At the PBE0@PBE level, PbBr2 (Cmce, no. 64) ((001) biaxial strain, ε = +3%) shows a calculated E_g (direct) of 4.178 eV. In the lab, unstrained PbBr2 (Pnma) shows a band gap of 4.1 eV (8 K, two-photon excitation spectroscopy). At the PBEsol level, Mg3Zn5O8 (Pm) (-1% uniaxial strain along [001]) shows a calculated E_g (direct) of 1.524 eV. According to PBE, NbO (Pm-3m) (-1% biaxial strain in the (001) plane) has a N(E) within ~0.2 eV of E_F of 0.396 states/eV per atom, a strain energy per atom of 5.143 meV per atom and a ⟨σ_∥⟩ (tension positive) of -6.214 GPa. At the TPSS level, Nb2AsP (Imm2, no. 44) (remark: doubtful) shows a N(E) within ~0.2 eV of E_F of 0.175 states/eV per atom. According to PBEsol, Fe3Co2 (Fmmm) (-2% biaxial strain in the (100) plane) has a maximum first-shell bond length around iron of 2.430 Å and a strain perpendicular to the (100) plane of 2.835 %. According to PET-MAD-S 1.6 (machine-learned potential), Al5P3As2 (R3m, no. 160) has an average volume per atom of 21.5 Å3/atom. At the PW91 level, Fe2CoNi (P4/mmm) (+0.5% biaxial strain in the (001) plane) (remark: doubtful) shows an average volume per atom of 11.3 Å3/atom. At the PET-OMat-S (machine-learned potential) level, Co4FeCrGe2 (R-3m, no. 166) ((0001) biaxial strain, ε = +2%) shows a strain energy per atom of 10.79 meV per atom and a ⟨σ_∥⟩ (tension positive) of 7.067 GPa. At the rVV10 level, TlSbSTe (Pmm2, no. 25) shows a theoretical density of 6.800 g/cm^3, an avg. NN distance r_NN of 2.996 Å, a cell length a of 4.338 Å, a lattice constant b of 6.158 Å, a cell length c of 13.32 Å and a mean first-shell distance ⟨R⟩ for the Tl site of 3.043 Å. At the PET-OMat-S (machine-learned potential) level, Sn3Y (Fm-3m, no. 225) (under 3 GPa pressure) shows an average volume per atom of 26.6 Å3/atom. At the PET-OMat-S+D3(BJ) (machine-learned potential) level, ScGa2Al2N5 (P-1) shows an average volume per atom of 9.4 Å3/atom. According to PBE, InAgTl2Cl6 (P-3m1, no. 164) has a formation energy from the elements of -0.98 eV per atom.